Simulation summary

With WC, we obtain for CsK2Na (P4/mmm) a mean density of states in a window of roughly ±0.4 eV centred on E<sub>F</sub> of 0.850 states/eV per atom.
With PW91, we obtain for Mo<sub>Ti</sub> in Hf<sub>2</sub>TiC<sub>3</sub> (P2/m) (1 out of 4) a mean density of states in a window of roughly ±0.4 eV centred on E<sub>F</sub> of 0.228 states/eV per atom.
Calculations on Pt<sub>Au</sub> in hcp Au (1 out of 36) with r²SCAN+rVV10 yield a mean density of states in a window of roughly ±0.4 eV centred on E<sub>F</sub> of 0.261 states/eV per atom.
Calculations on W (Im-3m) with revPBE yield a mean density of states in a window of roughly ±0.4 eV centred on E<sub>F</sub> of 0.463 states/eV per atom.
With r²SCAN, we obtain for hcp Co (P6<sub>3</sub>/mmc) (at a (0001) biaxial strain of -3%) a mean density of states in a window of roughly ±0.4 eV centred on E<sub>F</sub> of 0.867 states/eV per atom, a spin polarization near E<sub>F</sub> of -72.42 % and a maximum spin magnetic moment on a single atom of 1.813 Bohr magnetons. As measured, unstrained Co (P63/mmc) has an ordered moment of 1.71 μB (powder, for Co).
With optB88-vdW, we obtain for Hf<sub>3</sub>TiSi<sub>8</sub> (C222) a mean density of states in a window of roughly ±0.4 eV centred on E<sub>F</sub> of 0.331 states/eV per atom.
With LDA, we obtain for N<sub>B</sub> in MoAlB MAB phase (Cmcm) (1 out of 10) a mean density of states in a window of roughly ±0.4 eV centred on E<sub>F</sub> of 0.258 states/eV per atom.
Calculations on neutral Vac<sub>Nb</sub> in NbSiC<sub>2</sub> (P6<sub>3</sub>mc) (32-atom host supercell) with PBE yield a mean density of states in a window of roughly ±0.4 eV centred on E<sub>F</sub> of 0.280 states/eV per atom.
Calculations on Ga<sub>Si</sub> (next to 4 Ge, 3 Nb, 1 Si and 2 W) in NbWGeSi<sub>3</sub> (Pm) (1 out of 12) with PBEsol yield a mean density of states in a window of roughly ±0.4 eV centred on E<sub>F</sub> of 0.285 states/eV per atom.
With LDA+U, we obtain for BaSrSbVO<sub>6</sub> (Pm) a mean density of states in a window of roughly ±0.4 eV centred on E<sub>F</sub> of 0.102 states/eV per atom, a spin polarization near E<sub>F</sub> of 57.28 % and a maximum spin magnetic moment on a single atom of 0.754 Bohr magnetons.
With rSCAN, we obtain for Cd<sub>Cu</sub> in CaCuP (P6<sub>3</sub>/mmc) (25% Cd-doped) a mean density of states in a window of roughly ±0.4 eV centred on E<sub>F</sub> of 0.204 states/eV per atom.
Calculations on TaMoCN (P3m1) with SCAN yield a mean density of states in a window of roughly ±0.4 eV centred on E<sub>F</sub> of 0.298 states/eV per atom.
With LDA, we obtain for WMoC<sub>2</sub> (Pmm2) a mean density of states in a window of roughly ±0.4 eV centred on E<sub>F</sub> of 0.193 states/eV per atom.
Calculations on FePt4Co3 (P-4m2) with LDA yield a mean density of states in a window of roughly ±0.4 eV centred on E<sub>F</sub> of 1.200 states/eV per atom, a spin polarization near E<sub>F</sub> of -38.99 % and a maximum spin magnetic moment on a single atom of 2.777 Bohr magnetons.
Calculations on AgZn<sub>2</sub> (P6<sub>3</sub>/mmc) with r²SCAN+rVV10 (remark: doubtful: the k-mesh, or the interpolation on it, may be too coarse) yield a mean density of states in a window of roughly ±0.4 eV centred on E<sub>F</sub> of 0.197 states/eV per atom.
Calculations on a neutral Cu vacancy (site 3 of 3) in eta2-AlCu (C2/m) (30-atom cell) with LDA yield a mean density of states in a window of roughly ±0.4 eV centred on E<sub>F</sub> of 0.202 states/eV per atom.